## CdSSeZn (P3m1, #156)
DFT-PBE results
atomic volume: 24.8 Å^3/atom

## SnGeTe2 (Cm), +1.5% biaxial strain in the (001) plane
DFT-PBE results
atomic volume: 31.6 Å^3/atom

## ordered Ga0.2Al0.8As (R3m, #160)
GFN1-xTB (tight binding) results
atomic volume: 22.1 Å^3/atom

## rocksalt HfN
DFT-PBE results
atomic volume: 11.7 Å^3/atom
measured: volume 11.53 Å³/atom (diffraction)